Crystal, Space group, System, Theory, Remark, Result, lab value
BaAgGaSn₂, I4mm, -, WC, -, calculated bandgap energy 0.00 eV, -
Ru₄Zr₃Ge, Im3̄m, -, r²SCAN, -, D_calc 9.603 g/cm^3; mean nearest-neighbour distance 2.762 Å; unit cell dimension a 6.379 Å; average distance between Ge and its 8 nearest neighbours 2.762 Å; average distance between Zr and its 8 nearest neighbours 2.762 Å, -
Tl₂PbI₂Cl₂, Cm, -, PBEsol, -, average distance between I and its 4 nearest neighbours 3.311 Å; average distance between Cl and its 4 nearest neighbours 3.093 Å, -
Rb5AuO2Te, P4/mmm, -, HISS, -, single-crystal elastic constant C33 49.17 GPa; single-crystal elastic constant C44 7.35 GPa; Poisson's ratio from the Hill-averaged bulk and shear moduli 0.303; longitudinal sound speed in the polycrystalline material 2.912 km/s; transverse elastic wave velocity in the polycrystal 1.548 km/s; θD^el 159.4 K, -
CsAlSe3, Cc, +1.6% biaxial strain in the (001) plane, HSE06, without LO-TO splitting, maximum zone-center phonon frequency (no LO-TO splitting) 404 cm⁻¹, -
YPb₂BiO₆, C2/m, -, PBEsol, -, K0 121 GPa, -
La₇Zn, Fm3̄m, -, HSE06, -, calculated bandgap energy 0.00 eV, -
C15 LaPt₂, Fd3̄m, -, PBEsol, -, V/N 19.4 A^3/atom, volume 19.43 Å³/atom (diffraction)
In3Al2P5, Imm2, -, r²SCAN, -, lowest optical phonon frequency at Γ (imaginary shown as negative) 62.06 cm⁻¹; direction-averaged lattice contribution to the thermal conductivity at room temperature 27.09 W/(m K); Tr(κL)/3 at room temperature with zero isotopic mass variance 27.16 W/(m K), -
Li₂InO₂F, P3̄m1, -, PBEsol, without LO-TO splitting, maximum zone-center phonon frequency (no LO-TO splitting) 553 cm⁻¹, -
YPtAl, P-62m, -, PET-OMAD-S (machine-learned potential), -, lowest optical phonon frequency at Γ (imaginary shown as negative) 81.37 cm⁻¹, -
dihafnium selenide, P6₃/mmc, -, HSE06, -, V/N 20.9 A^3/atom, -
MgPbS₂, P6₃mc, -, rVV10, -, ΔHf -1.03 eV atom⁻¹, -
Y₂Sc₂CSb₂, I4/mmm, -, HSE06, doubtful: it includes the strain energy of another functional's geometry, ΔHf -1.11 eV atom⁻¹, -
ordered AcLuTe₂.₅S₀.₅, Cm, under biaxial strain of -2.4% in the (010) plane, r²SCAN, -, calculated bandgap energy 0.35 eV, -
YCuOSe, P4/nmm, -, HSE06, -, ΔHf -2.21 eV atom⁻¹, -
ordered Sr₂.₅Ca₀.₅Ag₂Hg, C2/m, -, PBEsol, -, lowest optical phonon frequency at Γ (imaginary shown as negative) 28.08 cm⁻¹, -
Hf2TaSe4Te2, P3m1, -, r²SCAN+D3(BJ)-ATM, -, DOS within ~0.2 eV of EF 0.346 states/eV per atom, -
Na₃SeO₄F, P4̄3m, -, MS2, doubtful: it includes the strain energy of another functional's geometry, ΔHf -1.64 eV atom⁻¹, -
InSbSSe₂, P3m1, +3% [112̄0]/[11̄00] shear strain, rVV10, -, strain-induced change in total energy 1.034 meV/atom; tangential stress 0.368 GPa, -
NaIn₃P₂Te₂, P4̄m2, under biaxial strain of -1% in the (001) plane, r²SCAN, -, V/N 31.1 A^3/atom, -
MgAlBF₈, Cm, -, PBEsol+D3(BJ), -, excess enthalpy over a mechanical mixture of C2/m MgB₂F₈ and C2/m MgAl₂F₈ 10.56 meV/atom, -
ScGa4N5, I4/m, -, HSE06, without LO-TO splitting, maximum zone-center phonon frequency (no LO-TO splitting) 667 cm⁻¹, -
alpha-quartz silica, P3₂21, -, PBEsol+D3, -, V/N 11.6 A^3/atom, volume 12.55 Å³/atom (diffraction)